DFT results

Manganese on the iron site (13-fold site) in tetragonal diiron phosphide [P4/nmm] (25% Mn doping) was studied in TPSS, where its density of states N(E) averaged over approximately E_F ± 0.4 eV equals 0.823 states/eV per atom, its near-E_F spin polarization equals -46.47 %, its net spin magnetic moment per cell equals 6.765 Bohr magnetons and its largest local magnetic moment (spin contribution) equals 2.893 Bohr magnetons.
Iron on the molybdenum site in orthorhombic MoTa [Cmmm] (12.5% Fe doping) was studied in GGA-PBE, where its density of states N(E) averaged over approximately E_F ± 0.4 eV equals 0.725 states/eV per atom, its near-E_F spin polarization equals 5.56 %, its net spin magnetic moment per cell equals 0.386 Bohr magnetons and its largest local magnetic moment (spin contribution) equals 0.969 Bohr magnetons.
Within GGA-PBEsol, Ga substituting for Si (site 3 of 3) in HfSiC2 [P3m1] (1 in 9) is found to have a calculated widest gap in the density of states around E_F of 0.578 eV and a calculated electronic gap between occupied and empty levels of 0.000 eV.
Within r2SCAN meta-GGA, orthorhombic silver(I) selenate [Fddd] is found to have a density of 5.770 g/cm^3, an average nearest-neighbor distance of 1.861 Å, a unit-cell edge length a of 5.823 Å, a length of lattice vector b of 11.05 Å, a c-axis lattice parameter of 12.83 Å and a mean nearest-neighbour (NN) distance of selenium for a coordination number of 4 of 1.665 Å. In experiments on it, a = 6.053, b = 10.39, c = 13 Å (diffraction, on the paper's own axes).
Al2AsP [Pmc21] was studied in GGA-PBEsol, where its calculated band-gap energy equals 1.56 eV.
Within GGA-PBE, the (11-20) trigonal ordered Ga0.75Al0.25As surface [P3m1] (6.1-Å-thick slab) is found to have a CBM depth below vacuum of 4.44 eV.
A neutral native silicon interstitial in β-trisilicon tetranitride (Si-rich environment, 28 atoms per supercell) was studied in GGA-PBE (remark: doubtful: it includes the strain energy of another functional's geometry), where its defect formation enthalpy ΔH_f equals 6.43 eV.
the (100) tetragonal LaSi2NbO8 surface [I-4m2] (10.3-Å-thick slab) was studied in GGA-PBE, where its CBM depth below vacuum equals 4.59 eV.
Within GGA-PBEsol, germanium on the phosphorus site in orthorhombic titanium(III) orthophosphate [Cmcm] (25% Ge doping) is found to have a unit-cell edge length a of 5.489 Å, a length of lattice vector b of 8.045 Å, a c-axis lattice parameter of 5.914 Å, an average distance from the dopant site to its 4 nearest neighbors of 1.748 Å and a relative variation of the volume per atom of 2.451 %.
A neutral Ag vacancy in Au3Ag [C2/m] (36-atom cell) was studied in GGA-PBEsol, where its density of states N(E) averaged over approximately E_F ± 0.4 eV equals 0.295 states/eV per atom.
Within MACE-MPA-0 (machine-learned potential), a neutral aluminum antisite on the boron site (site 1 of 2) in trigonal GaAlB2P4 [P3m1] (32-atom supercell, referenced to the pure elements) is found to have a defect formation enthalpy ΔH_f of -0.71 eV.
Within DFT-LDA, the (11-20) Ti2CS MAX phase surface (7.9-Å-thick slab) is found to have a calculated band-gap energy of 0.00 eV. As measured, bulk Ti2CS (MAX phase, P63/mmc) has a band gap of 0 eV (a metal, no gap).
An isolated sheet of germanium(II) sulfide was studied in LAK, where its CBM depth below vacuum equals 3.10 eV.
Niobium on the tantalum site in tetragonal TaTiSr2O6 [I4/m] (sublattice concentration 1/4) was studied in PET-OMat-S (machine-learned potential), where its energy of substitution equals 0.80 eV.
Within DFT-LDA, trigonal MoW2 [P-3m1] is found to have a density of states N(E) averaged over approximately E_F ± 0.2 eV of 0.505 states/eV per atom and an avg. Fermi velocity v_F of 7.975 10⁵ m/s.
Within GGA-PBEsol, Tl substituting for Cd in Cd2Ta2O7 [Fd-3m] (1 in 8) is found to have a unit-cell edge length a of 10.42 Å, an average distance from the dopant site to its 2 nearest neighbors of 2.397 Å and a relative variation of the volume per atom of 0.861 %.
Within GGA-PBE, cobalt on the ruthenium site (site 1 of 2) in triclinic ruthenium tetraphosphide (sublattice concentration 1/6) is found to have a net spin magnetic moment per cell of 1 Bohr magnetons and a largest local magnetic moment (spin contribution) of 0.589 Bohr magnetons.
the (010) orthorhombic TiGeSi surface [Fdd2] (10.8-Å-thick slab) was studied in RPBE, where its density of states N(E) averaged over approximately E_F ± 0.2 eV equals 0.657 states/eV per atom.
Within optB88-vdW, an isolated sheet of monoclinic NbS2Cl2 [C2/m] (1-layer slab) is found to have an ionisation energy of 5.69 eV.
Within GGA-PBEsol, the (010) surface of TaWSi4 [Cmmm] (8.0 Å film) is found to have a vacuum work function of 4.30 eV.
Within GGA-PBE, the (0001) hexagonal trisodium bismuthide surface [P63/mmc] (14.4-Å-thick slab) is found to have a CBM depth below vacuum of 2.72 eV.
Within GGA-PBEsol, monoclinic ZnMgLi4SiGeO8 [Pm] is found to have an electron effective mass m* of 0.44 m_e.
Within GGA-PBE, the (010) monoclinic digallium trisulfide surface (6.6-Å-thick slab) is found to have a calculated band-gap energy of 1.97 eV. Experiment gives bulk Ga2S3 (Cc) a band gap of 2.8 eV.
Within r2SCAN meta-GGA, a slab cut parallel to the (001) plane of titanium disilicide (roughly 7 Å in thickness, outermost Si sites occupied by Ta) is found to have a density of states N(E) averaged over approximately E_F ± 0.2 eV of 1.049 states/eV per atom.